Simulation summary

Q: What does HSE06 give for MgB4 (Pnma, orthorhombic) ((001) biaxial strain, ε = +3.6%)?
A: The calculated minimum direct band gap is 0.765 eV, the m_h* (harmonic average over directions) is 0.173 m0, the strain energy is 21.59 meV per atom and the average of the two in-plane principal stresses (tension taken as positive) is 10.63 GPa.

Task: estimate the WC result for Ta2O5 (Pbam, orthorhombic) ([100] axis strained uniaxially by +1%).
Answer: calculated minimum direct band gap 3.017 eV
Measurements on unstrained Ta2O5 (Amm2) find a band gap of 4.0 eV (powder, diffuse reflectance).

Q: What does GW (G0W0@HSE06) give for MgZn3S3Se (Cm)?
A: The calculated minimum direct band gap is 3.851 eV.

Q: What does HSE06 give for C13H11Br2N2Sb (Cm, monoclinic) ((001) biaxial strain, ε = +1%)?
A: The calculated minimum direct band gap is 3.005 eV, the strain energy is 0.159 meV per atom and the average of the two in-plane principal stresses (tension taken as positive) is 0.074 GPa.

Q: What does HSE06 give for Cd5Hg3S8 (P3m1, trigonal) (P3m1 ordering, 25% unlike pairs)?
A: The calculated minimum direct band gap is 1.064 eV and the median energy of optical transitions is 5.730 eV.

Task: estimate the DD-RSH-CAM result for KSrSb (P4/nmm, tetragonal).
Answer: calculated minimum direct band gap 2.074 eV and median energy of optical transitions 3.958 eV

Q: What does PBE0@PBE give for Ga2AlP3 (Cm, monoclinic) ((010) biaxial strain, ε = +1%)?
A: The calculated minimum direct band gap is 2.940 eV.

Task: estimate the RS-DDH result for TeSe3O (P1, triclinic) (P = 1 GPa).
Answer: calculated minimum direct band gap 1.710 eV

Q: What does DD-RSH-CAM give for C13H10N4O5 (C2, monoclinic)?
A: The calculated minimum direct band gap is 4.487 eV.

Q: What does LDA give for K3MnCl5 (I4/mcm) (spins alternating (101) planes)?
A: The calculated minimum direct band gap is 2.499 eV.

Task: estimate the LDA result for Pb5ZnSe5Te (P3).
Answer: calculated minimum direct band gap 0.967 eV

Q: What does PBEsol give for Nb2Co2GaP (I-42d, tetragonal)?
A: The calculated minimum direct band gap is 0.605 eV.

Task: estimate the LDA result for CdGa4As4Se (Cm, monoclinic) (fixed CdGa4P4Se cell).
Answer: calculated minimum direct band gap 0.821 eV

Q: What does N12-SX give for alpha-WO3 (P4/nmm, tetragonal) (strained +0.75% in shear between [001] and [100])?
A: The calculated minimum direct band gap is 1.998 eV, the strain energy is 0.162 meV per atom and the σ_shear is 0.492 GPa.
Experiment gives unstrained WO3 (P21/c) a smallest direct gap of 3.5 eV (direct optical gap, photoelectrochemical).

Task: estimate the r²SCAN result for CsBi4Te6 (C2/m) (+1% biaxial strain in the (100) plane).
Answer: calculated minimum direct band gap 0.648 eV
As measured, unstrained CsBi4Te6 (C2/m) has a band gap of 0.08 eV (approximate).

Q: What does PBEsol give for Hf4Pt4TlInSb2 (I-4)?
A: The calculated minimum direct band gap is 0.846 eV.

Task: estimate the LDA result for Zn3SeTe2 (C222, orthorhombic).
Answer: calculated minimum direct band gap 0.379 eV

Task: estimate the r²SCAN result for TiGeO4 (P-4m2) (on the lattice of HfGeO4).
Answer: calculated minimum direct band gap 1.946 eV

Q: What does HSE06 give for Al5Ga3N8 (C222, orthorhombic) ([100] axis strained uniaxially by -1.5%)?
A: The calculated minimum direct band gap is 3.703 eV, the strain energy is 3.334 meV per atom and the stress along the uniaxial loading direction (positive for tension) is -8.016 GPa.

Q: What does HSE06 give for BeAg2GeTe3S (P1, triclinic)?
A: The calculated minimum direct band gap is 1.521 eV and the median energy of optical transitions is 4.889 eV.

Q: What does r²SCAN give for zinc-blende CdS (F-43m) (+1.5% shear strain between [110] and [001])?
A: The calculated minimum direct band gap is 1.513 eV.
In experiments on unstrained CdS (sphalerite, F-43m), the band gap is 2.4 eV.

Task: estimate the BEEF-vdW result for Mg2AgAlTe4 (I-42m, tetragonal) ((100) biaxial strain, ε = -1%).
Answer: calculated minimum direct band gap 1.720 eV

Task: estimate the DSH result for Li2HgGeS2Se2 (Fmm2, orthorhombic).
Answer: calculated minimum direct band gap 2.670 eV

Task: estimate the PBEsol result for CaSrTi2O6 (I-42m, tetragonal) (P = 4 GPa).
Answer: calculated minimum direct band gap 2.277 eV